Computed values

Calculations on a (1 1 0)-oriented tetragonal Ru-Fe-Pd compound RuFe2Pd surface in P4/mmm (d_slab = 4.2 Å) with DFT-PBEsol (remark: not the ground state) yield a net magnetic moment μ of 1.82 μ_B/atom. Experimentally, Fe0.3333Co0.3333Ni0.3333 (alloy, Fm-3m) has a saturation moment per atom of 1.7 μB (5 K, SQUID magnetometry). Calculations on FeCoNi in P3m1 with DFT-PBEsol yield a net magnetic moment μ of 1.55 μ_B/atom. Calculations on monoclinic lithium chromium fluoride LiCrF4 in P2/m with HSEsol yield a net magnetic moment μ of 0.50 μ_B/atom. Calculations on the (110) surface of MnFeAl2 in P4/mmm (8.1 Å film) with DFT-PBEsol yield a net magnetic moment μ of 0.91 μ_B/atom. With r2SCAN+rVV10, we obtain for monoclinic ordered NiCl1.5Br0.5 in C2/m a net magnetic moment μ of 0.67 μ_B/atom. Calculations on a (0001)-oriented α-cobalt surface in P63/mmc (d_slab = 11.9 Å) with DFT (LDA) yield a net magnetic moment μ of 1.57 μ_B/atom. Calculations on trigonal Co-Ag-Cu compound CoAgCu2 in P3m1 with DFT-PBEsol yield a net magnetic moment μ of 0.41 μ_B/atom. With DFT-PBEsol, we obtain for a (1 1 0)-oriented tetragonal Co-Au compound CoAu surface in P4/mmm (d_slab = 9.8 Å) a net magnetic moment μ of 0.91 μ_B/atom.